Calculated properties

[DFT-r2SCAN] ScZrBi (P4/nmm, no. 129): density of states within about 0.2 eV of the Fermi level = 0.861 states/eV per atom, shear modulus (Hill average) = 32.80 GPa, Young's modulus (Hill average) = 86.67 GPa, elastic constant C11 = 100.2 GPa, elastic constant C12 = 66.37 GPa, elastic constant C13 = 62.34 GPa
[SCAN] TaNbN2 (Imm2, no. 44), -1% equibiaxial strain in (001): electron effective mass = 0.44 m_e
[DFT (LDA)] Mo2Ta2S5Te3 (P3m1, no. 156): largest spin moment on one atom = 0.000 μB
[DFT-HSE06] SnPtS2Te2 (Imm2, no. 44) (remark: doubtful: it includes the strain energy of another functional's geometry): formation energy = -0.31 eV/atom
[DFT-HSE06] KMnCl3 (Pm-3m, no. 221), -3% equibiaxial strain in (111): volume = 24.7 Å³/atom
[PET-OMAD-S (machine-learned potential)] PbCdSnSe3 (P3m1, no. 156): lowest optical phonon at the zone centre (negative if imaginary) = 51.63 cm⁻¹
[DFT-PBEsol] AgAl2Te4 (P-42m, no. 111): lowest optical phonon at the zone centre (negative if imaginary) = 47.05 cm⁻¹
[MVS] Ni3Sb4 (C2/m): density of states within about 0.2 eV of the Fermi level = 0.479 states/eV per atom
[DFT-HSE06] Ag7Al (Fmmm), +3% shear strain between [010] and [100]: density of states within about 0.2 eV of the Fermi level = 0.217 states/eV per atom, energy relative to the unstrained cell = 2.248 meV/atom, shear stress = 1.344 GPa
[PET-OMat-S (machine-learned potential)] HfIr2VO8 (C222, no. 21): volume = 12.6 Å³/atom
[PET-OMat-S (machine-learned potential)] La3HfN2 (I4/mmm, no. 139) (remark: without LO-TO splitting): highest zone-center phonon = 559 cm-1
[evGW0@r2SCAN] SbNS2Cl6 (Immm, no. 71): calculated smallest direct gap = 4.641 eV
[DFT-PBEsol] Mn3Pt5 (P2/m, no. 10), -0.5% equibiaxial strain in (001): volume = 14.1 Å³/atom
[rVV10] C18H14O2S2 (P-1), at 2 GPa: volume = 9.2 Å³/atom [experimental value: C18H14O2S2 (P-1) at ambient pressure: volume 10.94 Å³/atom (293 K, diffraction)]
[r2SCAN+D3(BJ)] C31H19N3 (Cc), -0.5% biaxial strain in the (001) plane (remark: doubtful: the cell isn't fully relaxed): electron effective mass = 6.42 m_e
[DFT-HSE06] Ga2CrTeO8 (Cmmm), +2.4% biaxial strain in the (001) plane, other dimensions held: magnetic moment = 0.17 μB/atom
[DFT (LDA)] In4Al2N5As (P3m1, no. 156) (remark: doubtful: it includes the strain energy of another functional's geometry): formation energy = -0.46 eV/atom
[PET-MAD-S 1.6 (machine-learned potential)] In3Ga5Sb5As3 (Pmm2), +0.5% biaxial strain in the (100) plane: energy relative to the unstrained cell = 0.422 meV/atom, mean in-plane stress, positive in tension = 0.491 GPa
[DFT-PBEsol] V5Te4 (I4/m, no. 87): magnetic moment = 0.05 μB/atom
[DFT-HSE06] TaIr (Cmcm): volume = 16.4 Å³/atom [experimental value: TaIr (Pmma): volume 15.47 Å³/atom (diffraction)]
[PBEsol+DMFT] La4Ni8AgAuSb6 (I-42m, no. 121): largest lasting moment of a d shell in the paramagnet = 0.067 μB, largest instantaneous moment of a d shell = 0.964 μB, mass enhancement of the quasiparticles = 1.243
[PET-OMat-S (machine-learned potential)] Zr2TiCu3 (P4/mmm, no. 123): formation energy = -0.10 eV/atom
[GW (G0W0@r2SCAN)] Na2ZnSnSe4 (I-42m, no. 121), under 4 GPa pressure: calculated band gap = 2.74 eV
[DFT-r2SCAN] wolframite InTaO4 (P2/c, no. 13): calculated smallest direct gap = 4.401 eV
[SevenNet-l3i5 (machine-learned potential)] NbMo2Mn6Si3 (C2/m): formation energy = -0.27 eV/atom
[DFT-HSE06] TiW6Al (P4/mmm, no. 123): density of states within about 0.2 eV of the Fermi level = 0.537 states/eV per atom
[DFT-PBEsol] CaAg4P2 (R-3m, no. 166): formation energy = -0.28 eV/atom
[DFT-r2SCAN] TiO2 (P6_222, no. 180): volume = 19.7 Å³/atom [experimental value: TiO2 (P42/mnm): volume 10.40 Å³/atom (diffraction)]
[DFT (LDA)] Mg6CdAl (P4/mmm, no. 123): calculated band gap = 0.00 eV
[DFT-HSE06] SrB2O3F2 (P31m, no. 157) (remark: doubtful): hole mass (harmonic mean over directions) = 1.677 m_e
[BLYP] LaCoIr (Imma, no. 74): density of states within about 0.2 eV of the Fermi level = 1.211 states/eV per atom
[DFT-PBEsol] La2ZrO2 (I4/mmm, no. 139): formation energy = -1.80 eV/atom